Simulation summary

Task: estimate the r2SCAN meta-GGA result for Ca3Au3Zn (space group C2/m, no. 12).
Answer: average volume per atom 24 Å³ per atom

Q: What does r²SCAN+rVV10 give for C11H9N5S (space group P-1, no. 2)?
A: The average volume per atom is 11 Å³ per atom.

Task: estimate the r2SCAN meta-GGA result for Ca2SnBiN (space group P4/mmm, no. 123).
Answer: average volume per atom 23 Å³ per atom

Q: What does r2SCAN meta-GGA give for CsIr(PO4)2 (space group R-3, no. 148)?
A: The average volume per atom is 15 Å³ per atom.

Q: What does r²SCAN+U give for NaCrZr2F11 (space group C2/m, no. 12)?
A: The average volume per atom is 15 Å³ per atom.

Q: What does r²SCAN+rVV10 give for K3LaEr2S6 (space group C2/m, no. 12)?
A: The average volume per atom is 26 Å³ per atom.

Task: estimate the r²SCAN+rVV10 result for SiH3I (space group P21/c, no. 14).
Answer: average volume per atom 19 Å³ per atom
Experiment gives it a volume of 19.59 Å³/atom (diffraction).

Task: estimate the r2SCAN meta-GGA result for LaMn2C2 (space group Fddd, no. 70).
Answer: average volume per atom 13 Å³ per atom

Q: What does r2SCAN meta-GGA give for HfTi3Zn4 (space group P4/mmm, no. 123)?
A: The average volume per atom is 16 Å³ per atom.

Task: estimate the r2SCAN meta-GGA result for Ba4PtGa3 (space group Pmm2, no. 25).
Answer: average volume per atom 34 Å³ per atom

Task: estimate the r²SCAN+rVV10 result for BaPbSn2Cl8 (space group P-1).
Answer: average volume per atom 32 Å³ per atom

Q: What does r2SCAN meta-GGA give for CuTi(PO4)2 (space group P1, no. 1)?
A: The average volume per atom is 12 Å³ per atom.

Q: What does r2SCAN meta-GGA give for AgIr2S4 (space group Fd-3m, no. 227)?
A: The average volume per atom is 19 Å³ per atom.

Q: What does r²SCAN+rVV10 give for C6H5AsN2S2 (space group P-1, no. 2)?
A: The average volume per atom is 12 Å³ per atom.
Experimentally, it has a volume of 12.93 Å³/atom (93 K, diffraction).

Task: estimate the r2SCAN meta-GGA result for Ca2Pd3Ga4Ge (space group P-4m2, no. 115).
Answer: average volume per atom 19 Å³ per atom

Task: estimate the r2SCAN meta-GGA result for Pt2AgZn6 (space group C2/m, no. 12).
Answer: average volume per atom 14 Å³ per atom

Q: What does r²SCAN+U give for Na2TlFeO4 (space group P2/m, no. 10)?
A: The average volume per atom is 12 Å³ per atom.

Q: What does r²SCAN+rVV10 give for NiPaSn2S5 (space group Cmc21)?
A: The average volume per atom is 24 Å³ per atom.

Task: estimate the r2SCAN meta-GGA result for Lu5Ge3C (space group P63/mcm, no. 193).
Answer: average volume per atom 20 Å³ per atom

Q: What does r²SCAN+U+rVV10 give for TlAgFeCl5 (space group C2/c)?
A: The average volume per atom is 28 Å³ per atom.

Q: What does r²SCAN+rVV10 give for Ag3NbTe2S2 (space group Cmm2, no. 35)?
A: The average volume per atom is 29 Å³ per atom.

Q: What does r2SCAN meta-GGA give for LuAlCO (space group P63mc, no. 186)?
A: The average volume per atom is 13 Å³ per atom.

Q: What does r2SCAN meta-GGA give for Mn2FeIrP2 (space group Pmc21, no. 26)?
A: The average volume per atom is 13 Å³ per atom.

Q: What does r2SCAN meta-GGA give for MoNi2Au (space group P4/mmm)?
A: The average volume per atom is 13 Å³ per atom.

Task: estimate the r²SCAN+U result for LiCu2UCl8 (space group P-1, no. 2).
Answer: average volume per atom 25 Å³ per atom

Q: What does r²SCAN+U give for SrCo(AsO4)(OH) (space group P212121, no. 19)?
A: The average volume per atom is 12 Å³ per atom.

Task: estimate the r2SCAN meta-GGA result for LaY2Ga (space group P4/mmm, no. 123).
Answer: average volume per atom 29 Å³ per atom

Task: estimate the r2SCAN meta-GGA result for NaIr2Ga2 (space group P4/mbm, no. 127).
Answer: average volume per atom 15 Å³ per atom

Q: What does r2SCAN meta-GGA give for Ti3CoN (space group Cmcm, no. 63)?
A: The average volume per atom is 13 Å³ per atom.

Task: estimate the r²SCAN+rVV10 result for RbNa4I5 (space group C2/m, no. 12).
Answer: average volume per atom 36 Å³ per atom

Task: estimate the r2SCAN meta-GGA result for YRhIn4Ga (space group P4/mmm, no. 123).
Answer: average volume per atom 22 Å³ per atom

Q: What does r2SCAN meta-GGA give for Tl2Ag2PdO6 (space group C2/m, no. 12)?
A: The average volume per atom is 16 Å³ per atom.